First-principles data

WC run on Ga3AlO6 (Cm), +3% shear strain between [100] and [010] finished: computed minimum direct energy gap = 2.398 eV; vs lab value: Al0.5Ga1.5O3 (alloy, monoclinic beta, C2/m): band gap 5.15 eV (film, XPS energy loss onset)
AM05 run on Co1 Ir1 (R-3m), -0.8% uniaxial strain along [11-20] (remark: not the ground state) finished: cell volume per atom = 12.3 A^3/atom
HSE06@PBE run on As2 Mo1 O8 Si1 (Pm) finished: computed minimum direct energy gap = 3.238 eV
DFT (PBE) run on Fe6GaSb (P-6m2), no spin finished: density of electronic states g(E) within roughly 0.2 eV on either side of the Fermi level = 2.612 states/eV per atom
PBE+D3(BJ) run on ordered Mg0.125Zn0.875O (Cm), +3% uniaxial strain along [100] finished: computed minimum direct energy gap = 1.136 eV
DFT (PBEsol) run on rock-salt ZrN (Fm-3m), -0.8% uniaxial strain along [110] finished: lowest zone-centre optic mode frequency (negative when imaginary) = 498.3 cm^-1
GLLB-SC run on C5 Si3 Ti2 (P3m1), at 2 GPa finished: me* = 0.80 m₀
PET-OMat-S (machine-learned potential) run on As1 Br1 Zn2 (P3m1) finished: cell volume per atom = 27.5 A^3/atom
r2SCAN+D3(BJ) run on BeMg (P-6m2), at 8 GPa finished: density of electronic states g(E) within roughly 0.2 eV on either side of the Fermi level = 0.203 states/eV per atom
DFT (PBEsol) run on Nb2 Se8 Ti1 V1 (C2/m), +1.5% biaxial strain in the (001) plane, other dimensions held finished: average nearest-neighbor distance = 2.522 Å, smallest first-neighbour distance of selenium = 2.485 Å, longest Se bond length in the first coordination shell = 2.588 Å
DFT-LDA run on ordered Mg0.5Cd0.5Te (P4/mmm), -0.5% uniaxial strain along [001] (remark: without LO-TO splitting) finished: highest-frequency Γ mode without LO–TO splitting = 172 cm^-1
DFT (PBEsol) run on C3 Ge2 Si5 (Cm), +3.6% uniaxial strain along [001] (remark: doubtful) finished: strain-induced change in total energy = 8.331 meV per atom